crystal  experiment  theory  average volume per atom [Å³/atom]
1T-Se₂Sn  volume = 25.74 Å³/atom (diffraction)  HSE06+D3  24.6